C6H8N2NiO4S (Cmcm): calculated and measured properties

Volume
- calculated, r2SCAN+rVV10: 8.47 Å³/atom
- expt.: 8.83 Å³/atom (293 K, diffraction)